compound, space group, case, method, remark, result, experiment
monoclinic La₂NaS₆Ta, "P2₁/c, monoclinic", -, HSE06, -, theoretical band gap 2.04 eV, -
Mg2SiO4, Fd-3m, -, r2SCAN+D3(BJ), without LO-TO splitting, ω_max(Γ) 842 cm⁻¹, "highest zone-centre phonon = 837 cm⁻¹ (spinel, powder, micro-Raman)"
rhombohedral GePb₄S₄Se, "R3m, rhombohedral", -, SevenNet-l3i5 (machine-learned potential), -, volume 26.3 Å³/atom, -
Sr3CaSn2O8, Pm, -, MACE-MPA-0 (machine-learned potential), -, volume 14.9 Å³/atom, -
rhombohedral Bi₂S₃Sb₂, "R-3m, rhombohedral", -, r2SCAN+D3(BJ), -, wavenumber of the lowest-lying optical phonon at the Brillouin zone centre (negative if imaginary) 27.49 cm⁻¹, -
rhombohedral BaLaTe₂, "R-3m, rhombohedral", +1% biaxial strain in the (0001) plane, r2SCAN, -, a 4.776 Å; length of lattice vector c 23.51 Å; density ρ 5.701 g cm⁻³; mean nearest-neighbour (NN) spacing 3.339 Å; minimum first-shell coordination distance d_min of La 3.292 Å; maximum distance from La to its first-shell neighbors 3.292 Å, -
orthorhombic GaIn₂N₄Y, "Pmm2, orthorhombic", -, PET-OMAD-S (machine-learned potential), -, wavenumber of the lowest-lying optical phonon at the Brillouin zone centre (negative if imaginary) 89.25 cm⁻¹, -
Ir2Si3, P-3m1, -, HSEsol, without LO-TO splitting, ω_max(Γ) 371 cm⁻¹, -
SrTe, P63/mmc, at 1.5 GPa, HSE06, -, relative volume change -3.993 %, -
rhombohedral CGaHf₂, "R-3m, rhombohedral", -, HSE06, -, bulk modulus B0 145 GPa, -
cubic CoMn₇, "Fm-3m, cubic", -, PBEsol, -, wavenumber of the lowest-lying optical phonon at the Brillouin zone centre (negative if imaginary) 139.9 cm⁻¹, -
TaNb2B6, R-3m, -, r2SCAN, -, density ρ 8.664 g cm⁻³; mean nearest-neighbour (NN) spacing 2.002 Å; a 5.363 Å; length of lattice vector c 9.963 Å; mean bond length between the Ta site and its 12 nearest neighbours 2.439 Å, -
tetragonal AgO₄PbSc, "I-4, tetragonal", -, PBEsol, doubtful: it relaxed to a cell whose proportions differ from the given one's by over 8%, effective mass of electrons 0.61 m_0, -
MgNi2Ga, P63/mmc, -, HSE06, -, volume 13.9 Å³/atom, -
tetragonal Ga₂S₂Te, "I4₁md, tetragonal", +0.75% biaxial strain in the (110) plane, r2SCAN, -, a 7.148 Å; length of lattice vector c 10.30 Å; density ρ 4.178 g cm⁻³; mean nearest-neighbour (NN) spacing 2.354 Å; minimum first-shell coordination distance d_min of Te 2.562 Å; maximum distance from Te to its first-shell neighbors 2.562 Å, -
tetragonal AgAl, "P4mm, tetragonal", -, HSEsol+SOC, -, theoretical band gap 0.00 eV, -
monoclinic FInMoO₄, "C2/m, monoclinic", at 1.5 GPa, HSE06, -, theoretical band gap 5.49 eV, -
rhombohedral Cd₂Pb₂S₃Te, "R3m, rhombohedral", -, AM05, -, directional harmonic mean hole mass ⟨1/mh*⟩⁻¹ 0.902 m_0, -
triclinic HgO₈W₂Zn₃, "P1, triclinic", "+2.4% uniaxial strain along [001], other dimensions held", LC-ωPBE, -, theoretical smallest valence-to-conduction band gap at the same k-point 6.654 eV, -
hexagonal InPtTi, "P6₃/mmc, hexagonal", -, PBEsol, without LO-TO splitting, ω_max(Γ) 246 cm⁻¹, -
hexagonal barium nickel trioxide (BaNiO₃), "P6₃mc, hexagonal", +1.5% uniaxial strain along [11-20], HISS, -, theoretical smallest valence-to-conduction band gap at the same k-point 3.738 eV, -
tetragonal AsBi₂In₄P, "I-4, tetragonal", -, HSE06, -, volume 32.2 Å³/atom, -
monoclinic CoFe₂Mn₃, "P2/m, monoclinic", -, PET-OMat-S (machine-learned potential), not the ground state, bulk modulus B0 116 GPa, -
L12 CoNi₃, -, +0.8% biaxial strain in the (001) plane, PET-OMat-S (machine-learned potential), -, energy relative to the unstrained structure 1.020 meV/atom; mean in-plane stress σ∥ (positive = tensile) 1.834 GPa, -
orthorhombic MoRu₂Ti, "Cmcm, orthorhombic", on the lattice of TiTaRu2, r2SCAN, -, DOS within ~0.2 eV of EF 0.906 states/eV per atom, -
tetragonal BeHg₃S₄, "I-42m, tetragonal", -, MS0, -, directional harmonic mean hole mass ⟨1/mh*⟩⁻¹ 0.237 m_0, -
hexagonal LaSc, "P-6m2, hexagonal", -, PET-OMat-S (machine-learned potential), -, volume 30.7 Å³/atom, -
Fe2CoGe, P4/mmm, +0.5% biaxial strain in the (100) plane, BEEF-vdW, -, total magnetic moment per atom 1.33 μB per atom, "unstrained Fe2CoGe (F-43m): saturation moment per atom = 1.35 μB (polycrystal, 5 K, SQUID magnetometry at 5 T)"
monoclinic BeCdS₂SeZn, "P2₁, monoclinic", -, PBEsol, -, low-frequency dielectric constant 9.6, -
orthorhombic CNbV₂, "Cmcm, orthorhombic", -, PET-OMat-S (machine-learned potential), without LO-TO splitting, ω_max(Γ) 533 cm⁻¹, -
tetragonal BeGe₂MgP₄, "I-4, tetragonal", -2% biaxial strain in the (110) plane, HSE06, -, length of lattice vector c 10.49 Å; density ρ 3.282 g cm⁻³; mean nearest-neighbour (NN) spacing 2.251 Å; minimum first-shell coordination distance d_min of P 2.173 Å; maximum distance from P to its first-shell neighbors 2.458 Å; strain perpendicular to the (110) plane 1.341 %, -
monoclinic C₃GeSi₂, "Cm, monoclinic", "+2% biaxial strain in the (001) plane, other dimensions held", r2SCAN, -, theoretical band gap 0.93 eV, -